* NiSi2 (Fm-3m), at 4 GPa: PBEsol average volume per atom 13 Å3/atom; vs measured: NiSi2 (Fm-3m) at ambient pressure: volume = 13.17 Å³/atom (diffraction)
* Al2NP (R3m), +2.4% biaxial strain in the (0001) plane: TPSS average volume per atom 16 Å3/atom
* In4P3As (Amm2): AM05 average volume per atom 27 Å3/atom
* Mg2TiSiO6 (R3), +2% uniaxial strain along [0001]: PBE average volume per atom 10 Å3/atom
* wurtzite GaAs: PET-MAD-S 1.6 (machine-learned potential) average volume per atom 23 Å3/atom; vs measured: GaAs (F-43m): volume = 22.59 Å³/atom (diffraction)
* LiNbS3 (R3c), -3% biaxial strain in the (0001) plane: r²SCAN+D3(BJ)-ATM average volume per atom 18 Å3/atom
* BaPbCrNbO6 (F-43m): PBEsol average volume per atom 13 Å3/atom
* LuAlHfO5 (Amm2), at 2 GPa: MACE-MPA-0 (machine-learned potential) average volume per atom 13 Å3/atom